Computed values

With DFT (PBEsol), we obtain for rhombohedral ordered AlAs0.2Sb0.8 in R3m a density of 4.129 g/cm³, a mean distance to the nearest neighbour of 2.605 Å, a lattice constant a of 4.296 Å, a lattice constant c of 52.62 Å and a mean distance from the Al site to its 4 nearest neighbours of 2.632 Å.
With r2SCAN meta-GGA, we obtain for orthorhombic Pb2BiTaO6 (lead bismuth tantalum oxide) in Pmm2 a computed band gap of 1.64 eV.
Calculations on tetragonal AuInO2 (gold indium oxide) in P4mm with MACE-MPA-0 (machine-learned potential) (remark: doubtful: it includes the strain energy of another functional's geometry) yield a formation energy of -0.47 eV per atom.
With DFT-LDA, we obtain for wurtzite boron phosphide (at 7.5 GPa) a volume of 10.9 Å³ per atom. Measurements on BP (F-43m) at ambient pressure find a volume of 11.77 Å³/atom (diffraction).
With r2SCAN meta-GGA, we obtain for cubic B4PN3 in P-43m a volume of 7.3 Å³ per atom.
With DFT-LDA, we obtain for trigonal NbMoSeTe3 in P3m1 (remark: doubtful: it includes the strain energy of another functional's geometry) a formation energy of -0.44 eV per atom.
With DFT (PBE), we obtain for tetragonal silver monoxide in P4_2/mmc (-1.6% biaxial strain in the (001) plane) (remark: without LO-TO splitting) a highest zone-center phonon of 453 cm⁻¹.
With DFT (PBEsol), we obtain for cubic intermetallic ThGa in Pm-3m a formation energy of -0.37 eV per atom.
With DFT-LDA, we obtain for monoclinic intermetallic Rh2NiCu in Cm a density of 11.32 g/cm³, a mean distance to the nearest neighbour of 2.524 Å, a lattice constant a of 9.395 Å, a lattice constant b of 2.626 Å, a lattice constant c of 4.379 Å and a β of the conventional cell of 117.1 °.
With DFT (PBEsol), we obtain for a nanosheet of Ga4TeSeS2 (+1% biaxial strain in its plane) a computed smallest direct gap of 1.363 eV.
With PET-OMAD-S+D3(BJ) (machine-learned potential), we obtain for Sc2Ga2AlN5 in R3m (remark: without LO-TO splitting) a highest zone-center phonon of 726 cm⁻¹.
With DFT-LDA, we obtain for tetragonal NbZrO4 (niobium zirconium oxide) in P4/mmm (+1.2% uniaxial strain along [110]) a computed band gap of 0.00 eV.
With PBE+D3(BJ), we obtain for orthorhombic SrSnO3 in Pnma a computed band gap of 1.73 eV. In the lab, it shows a band gap of 4.27 eV (orthorhombic perovskite, indirect).
With DFT-LDA, we obtain for rock-salt CsBr in Fm-3m (remark: doubtful) a hole mass (harmonic mean over directions) of 1.360 m_e.
With PET-OMat-S (machine-learned potential), we obtain for monoclinic HfMoTi2O8 (hafnium molybdenum titanium oxide) in P2 a volume of 12.8 Å³ per atom.
With r2SCAN meta-GGA, we obtain for rhombohedral Sn2PbSi (tin lead silicide) in R3m a density of 6.004 g/cm³, a mean distance to the nearest neighbour of 2.687 Å, a lattice constant a of 4.521 Å, a lattice constant c of 22.15 Å and a mean distance from the Pb site to its 4 nearest neighbours of 2.786 Å.